Q: What does DFT (LDA) give for NiCu3 intermetallic (space group No. 123)?
A: The DOS within ~0.2 eV of EF is 0.580 states/eV per atom and the mean magnitude of the group velocity on the Fermi surface is 4.867 10⁵ m/s.

Task: estimate the rSCAN result for the aluminum rhodium silicide AlRh2Si (space group No. 123).
Answer: DOS within ~0.2 eV of EF 0.326 states/eV per atom and mean magnitude of the group velocity on the Fermi surface 6.009 10⁵ m/s

Q: What does WC give for TaAl intermetallic (space group No. 194)?
A: The DOS within ~0.2 eV of EF is 0.485 states/eV per atom and the mean magnitude of the group velocity on the Fermi surface is 5.856 10⁵ m/s.

When CoFe0.5Al0.5 (Pm-3m) is measured, the ordered moment is 2.68 μB (film, 10 nm, for Fe, 300 K, XMCD sum rules).
Q: What does DFT-PBEsol give for L21 Co2FeAl (-3.6% uniaxial strain along [001], other dimensions held)?
A: The DOS within ~0.2 eV of EF is 0.307 states/eV per atom, the mean magnitude of the group velocity on the Fermi surface is 5.551 10⁵ m/s, the spin polarization near the Fermi level is 38.08 %, the maximum spin magnetic moment on a single atom is 2.687 μB, the E_strain is 14.37 meV per atom and the σ_uniaxial (tensile > 0) is -12.07 GPa.